DFT (r2SCAN) predicts that a (001)-oriented surface of NaAgIn<sub>2</sub>S<sub>4</sub> in No. 74 has a surface energy of 0.37 J/m2.
DD-r2SCANH with spin-orbit coupling gives TlSe-type thallium indium disulfide a calculated E<sub>gap</sub> of 1.56 eV. In experiments on TlInS2 (C2/c), the band gap is 2.2 eV (indirect).
r2SCAN+rVV10 gives Bi<sub>2</sub>GaI<sub>4</sub> in No. 113 an E<sub>f</sub> of -0.23 eV atom⁻¹.
r2SCAN+rVV10, for the best-conducting or the mean polarisation predicts that AlZrTe in No. 129 (remark: above a zero of ε1 at 1.52 eV that is too damped to count) has a lowest plasmon energy (best-conducting or mean polarization) of 17.40 eV.
r2SCAN+rVV10 gives TlOs<sub>3</sub>O<sub>9</sub> in No. 191 a compression modulus of 204 GPa.
Boltzmann equation in PET-MAD, on a structure that the potential relaxed and DFT didn't gives Y4Al2O9 in P21/c (temperature: 300) a coherence fraction κ<sub>C</sub>/κ<sub>L</sub> at 300 K (MLIP, BTE) of 31.18 %, a relative contribution of four-phonon processes to the scattering of heat-carrying modes at 300 K, from the Boltzmann transport equation with a machine-learned potential of 4.6 %, a phonon MFP at 50% of cumulative κ<sub>L</sub> at 300 K from the Boltzmann transport equation with an MLIP of 24.2 nm, a κ<sub>ph</sub>(300 K) along a from Boltzmann transport with a machine-learned force field of 2.80 W m-1 K-1, a lattice thermal conductivity κ<sub>b</sub> at 300 K from BTE calculations with an ML potential of 2.03 W m-1 K-1 and a MLIP-based BTE lattice thermal conductivity along c at 300 K of 2.11 W m-1 K-1.
DFT (r2SCAN) predicts that MgCoB<sub>4</sub> in No. 55 has an atomic volume of 8.4 Å3/atom.
DFT (r2SCAN) gives YTiSbO<sub>6</sub> in No. 33 (temperature: 300) a phonon thermal conductivity along the c axis at 300 K from r2SCAN Boltzmann transport calculations of 9.78 W m-1 K-1.
DFT (r2SCAN) predicts that Sr<sub>4</sub>HgSi in No. 26 has an E<sub>f</sub> of -0.40 eV atom⁻¹.
perturbation theory (r2SCAN) predicts that AgGaAl<sub>2</sub>Sb<sub>2</sub>Te<sub>2</sub> in No. 115 (temperature: 900, bands: hse06, carriers: electrons, doping: 19) has an ε<sub>inf</sub> specified in the AMSET settings of 9.7.
DFT (r2SCAN) predicts that Ba<sub>4</sub>Ru<sub>3</sub>O<sub>15</sub> in No. 36 has an atomic volume of 18.7 Å3/atom.
hybrid DFT (HSE06) predicts that Cs2BaPbV2O8 in P21 has a calculated E<sub>gap</sub> of 5.19 eV.
DFT (r2SCAN) predicts that MgHf<sub>3</sub>N in No. 221 has an E<sub>f</sub> of -0.70 eV atom⁻¹.
DFT (r2SCAN) gives In<sub>2</sub>BiTe in No. 166 an atomic volume of 30.4 Å3/atom.
DFT (r2SCAN) gives a (111)-oriented surface of MnCo<sub>3</sub> in No. 123 an electron work function of 4.77 eV.
DFT (r2SCAN) predicts that wurtzite beryllium telluride has a fully quasi-harmonic mean linear thermal expansivity at T = 300 K computed with r2SCAN of 8.6 ×10⁻⁶ K⁻¹ and a percentage of the positive CTE contribution offset by negative-Grüneisen modes at 300 K (r2SCAN) of 1 %. When BeTe (F-43m) is measured, the linear thermal expansion coefficient is 7.66 10⁻⁶/K (300 K, handbook value).
r2SCAN+U gives Zn2FeF6 in C2/m a maximum local magnetic moment of 3.46 Bohr magnetons, a magnetization of 0.00 T and an energy of the lowest non-ferromagnetic order relative to the ferromagnetic state of -1 meV per magnetic atom.
HSE06 with spin-orbit coupling predicts that GeSb<sub>2</sub>B<sub>6</sub>N<sub>6</sub>Te in No. 143 has a HSE06 band-gap energy (SOC included) of 0.49 eV, a VBM spin splitting (HSE06) of 246 meV, a HSE06 spin-splitting energy ΔE at the CBM of 6 meV, a linear spin-splitting coefficient at the conduction band minimum (HSE06) of 0.49 eV Å, a Rashba contribution to the spin texture at the conduction band edge (HSE06) of 100 % and a proportion of conduction band edge spin polarization along one axis, HSE06 hybrid functional of 50 %.
DFT (r2SCAN) predicts that a (101)-oriented surface of BaSi(PO<sub>4</sub>)<sub>2</sub> in No. 12 has a surface energy of 0.78 J/m2.
linear response in r2SCAN gives CrRu3B8 in P-6m2 (spin-orbit: if heavy) an electron-phonon mass enhancement parameter λ at the r2SCAN level, after any spin-orbit coupling correction of 0.27.
phonons at Γ and the response to a field (r2SCAN+rVV10) gives In5As3Se3 in Pmm2 a zero-frequency dielectric constant ε(0) given to AMSET of 13.2 and an effective polar optical phonon energy of 17 meV.
hybrid DFT (HSE06) gives CuCo<sub>4</sub>InSe<sub>8</sub> in No. 216 a calculated E<sub>gap</sub> of 0.88 eV.
DFT (r2SCAN) predicts that Th<sub>6</sub>IrS<sub>4</sub> in No. 63 has a calculated E<sub>gap</sub> of 0.00 eV.
r2SCAN with the gap of HSE06, with independent particles predicts that CaBi<sub>2</sub>O<sub>4</sub> in No. 12 has an Im(ñ) of the film at 193 nm of 1.16 and a 193 nm refractive index (RI) of the film of 2.25.
hybrid DFT (HSE06) gives cobalt monoboride (CoB) in No. 216 a calculated E<sub>gap</sub> of 0.74 eV. In the lab, CoB (Pnma) shows a band gap of 0 eV (a metal, no gap).
Boltzmann equation in r2SCAN gives Pt<sub>3</sub>HfO<sub>8</sub> in No. 10 (temperature: 300) a lattice thermal conductivity (κ<sub>xx</sub> + κ<sub>yy</sub> + κ<sub>zz</sub>)/3 at 300 K (r2SCAN, BTE) of 45.41 W m-1 K-1, a lattice thermal conductivity along the least conductive direction at 300 K (r2SCAN) of 12.62 W m-1 K-1, a lattice thermal conductivity anisotropy κ<sub>max</sub>/κ<sub>min</sub> at 300 K (r2SCAN) of 7, a mean fractional phonon linewidth ⟨Γ/ω⟩ at T = 300 K from r²SCAN of 0.5 % and an off-diagonal fraction κ<sub>OD</sub>/κ<sub>L</sub> at 300 K (BTE, r2SCAN) of 0.37 %.
DFT (r2SCAN) predicts that Na<sub>2</sub>TaWO<sub>6</sub> in No. 148 has a minimum over directions of the r2SCAN phonon-limited resistivity ρ at 300 K of 12.67 μΩ·cm, a r2SCAN electrical resistivity anisotropy ratio (max/min) of 1.03, a r2SCAN electron-phonon resistivity at 77 K in the Ziman approximation of 0.83 μΩ·cm, a temperature coefficient of resistivity (TCR) due to electron-phonon scattering at 300 K, calculated with r2SCAN of 0.499 % per K, a τ<sub>Drude</sub> (300 K, r2SCAN) of 22.9 fs and a ħω_p (r²SCAN) of 4.06 eV.
r2SCAN+U gives CuZnAsO<sub>4</sub> in No. 144 (temperature: 300) a maximum directional κ<sub>L</sub> at 300 K from the r2SCAN+U phonon Boltzmann transport equation of 0.91 W m-1 K-1, an orientation-averaged κ<sub>ph</sub> at 300 K with all elements monoisotopic (Boltzmann transport, r2SCAN with a Hubbard U correction) of 0.81 W m-1 K-1, a four-phonon contribution to the total scattering rate of heat-carrying phonons at 300 K (BTE, r2SCAN+U) of 44.4 %, a phonon mean free path at 50% cumulative lattice thermal conductivity at 300 K (BTE, r2SCAN+U) of 5.4 nm, a κ<sub>L</sub> along a at 300 K (BTE, r2SCAN+U) of 0.91 W m-1 K-1 and a lattice contribution to the thermal conductivity along b at 300 K (Peierls–Boltzmann equation, r2SCAN with a Hubbard U correction) of 0.91 W m-1 K-1.
hybrid DFT (HSE06) predicts that Ba<sub>5</sub>SrO<sub>6</sub> in No. 65 has a magnetic moment per atom of 0.00 μ_B/atom.
r2SCAN+rVV10 gives Zn<sub>5</sub>OS<sub>4</sub> in No. 82 an E<sub>f</sub> of -1.07 eV atom⁻¹.
DFT (r2SCAN) gives YPaO<sub>4</sub> in No. 141 an E<sub>f</sub> of -4.02 eV atom⁻¹.
r2SCAN+rVV10 predicts that a (100)-oriented surface of Y<sub>8</sub>CoAl<sub>7</sub>W<sub>8</sub>O<sub>48</sub> in No. 1 (spin polarization neglected) has a surface energy of 1.53 J/m2.